First-principles data

Crystal	Space group	Case	measured	Method	Remark	Result
InBN$_2$	P$\bar{4}$m2	-	-	HSE06	-	calculated energy band gap 1.99 eV
CuPtAgAl	F$\bar{4}$3m	-	-	HSE06	-	enthalpy of formation -0.38 eV atom⁻¹
V$_2$MoCu	Fm$\bar{3}$m	-	-	PET-OMat-S (machine-learned potential)	-	isotropic shear modulus μ (Hill approximation) 47.03 GPa; polycrystalline Young's modulus (Hill) 129.4 GPa; second-order elastic constant C$_{11}$ 211.3 GPa; second-order elastic constant C$_{12}$ 155.0 GPa; second-order elastic constant C$_{44}$ 66.37 GPa; Poisson's ratio (Hill) 0.376
SrCaAgAs	F-43m	-	-	AM05	-	lowest zone-center optical phonon frequency (negative if imaginary) 74.54 cm⁻¹
CsEuS2	P63/mmc	-	a = 4.131 Å	PBEsol	-	crystallographic density D$_x$ 4.944 g cm⁻³; nearest-neighbor distance averaged over all atoms 2.963 Å; lattice constant a 4.145 Å; c-axis length 15.75 Å; avg. NN distance at the Eu site (6 neighbors) 2.801 Å
MoCo$_3$	Pm$\bar{3}$m	-	MoCo3 (P63/mmc): volume 11.69 Å³/atom (diffraction)	EAM (force field)	-	volume 12.3 Å³/atom
TaRhAu$_2$	P4/mmm	-	-	PET-OMAD-S (machine-learned potential)	doubtful: it relaxed to a cell whose proportions differ from the given one's by over 8%	volume 16.0 Å³/atom
calcium thioaluminate (CaAl$_2$S$_4$)	I422	-	-	PET-OMat-S (machine-learned potential)	without LO-TO splitting	highest phonon wavenumber at q = 0 (without LO–TO splitting) 501 cm⁻¹
CaAuZn$_2$Sn	I4mm	-	-	LAK	-	average DOS within approximately ±0.2 eV of the Fermi level 0.389 states/eV per atom
Al$_4$GaPAs$_4$	R3m	-	-	BEEF-vdW	-	volume 23.2 Å³/atom
Ba2SrCa	Pmmm	-	-	r²SCAN	-	intrinsic resistivity at 300 K 52.6 μΩ-cm
ZrTeS$_4$	P2/m	+3.6% [100]/[010] shear strain	-	HSE06+D3	-	calculated direct band gap 1.614 eV; total energy per atom referenced to zero strain 0.482 meV per atom; tangential stress 0.182 GPa
B2AsP	P-4m2	-	-	GFN1-xTB (tight binding)	-	alloy formation enthalpy from the F$\bar{4}$3m parent compounds BP and BAs 14.91 meV per atom
Li$_2$RbPSe$_4$	I$\bar{4}$2m	-	-	r²SCAN	-	enthalpy of formation -0.96 eV atom⁻¹
CrMoNi8	P4/m	-	-	MS-B86bl	-	average DOS within approximately ±0.4 eV of the Fermi level 1.187 states/eV per atom
Cd2Zn3Te5	I-4m2	-	-	PBEsol	doubtful	average high-frequency dielectric constant 9.113; direction-averaged n(0) 3.019
InAsO4	I-4	-	-	r²SCAN	doubtful	hole effective mass (harmonic mean over directions) 4.261 m0
Ga$_4$AlPAs$_4$	R3m	under biaxial strain of -0.75% in the (0001) plane	-	GFN1-xTB (tight binding)	-	volume 23.0 Å³/atom
IrIn$_2$	C2/m	under biaxial strain of +4.5% in the (001) plane	-	MACE-MPA-0 (machine-learned potential)	without LO-TO splitting	highest phonon wavenumber at q = 0 (without LO–TO splitting) 149 cm⁻¹
B$_3$P$_2$Sb	P3m1	under biaxial strain of +0.75% in the (0001) plane	-	PBEsol on HSE06 bands + spin-orbit coupling	-	300 K electron mobility averaged over x, y and z 673.8 cm²/Vs; average electron mobility μ$_e$ parallel to the strain plane at 300 K 714.8 cm²/Vs; electron drift mobility at 300 K, perpendicular to the strain plane 591.9 cm²/Vs; hole mobility μ$_h$ at 300 K (averaged over directions) 1937 cm²/Vs; mean mobility of holes parallel to the strained plane at 300 K 2578 cm²/Vs; component of the hole mobility tensor normal to the strained plane at 300 K 655.4 cm²/Vs
HfZrTi2N4	Pmm2	-	-	r²SCAN	-	lattice constant a 3.056 Å; lattice parameter b 5.283 Å; c-axis length 5.296 Å; crystallographic density D$_x$ 8.184 g cm⁻³; nearest-neighbor distance averaged over all atoms 2.182 Å
CoPt$_3$Si$_8$	Cmmm	-	-	r²SCAN	-	EPC constant λ 0.234; electron mean free path λ (300 K) 19.69 nm
Zr$_2$PtS$_4$Se$_2$	P3m1	-	-	rVV10	-	isotropic shear modulus μ (Hill approximation) 25.41 GPa; polycrystalline Young's modulus (Hill) 63.22 GPa; second-order elastic constant C$_{11}$ 133.0 GPa; second-order elastic constant C$_{12}$ 32.57 GPa; second-order elastic constant C$_{13}$ 15.50 GPa
NiCuSb$_2$	P$\bar{3}$m1	under biaxial strain of -1% in the (11$\bar{2}$0) plane	-	HSEsol	-	average DOS within approximately ±0.2 eV of the Fermi level 0.267 states/eV per atom; average Fermi velocity 9.636 10⁵ m/s; total energy per atom referenced to zero strain 2.087 meV per atom; average in-plane stress (tensile positive) -1.905 GPa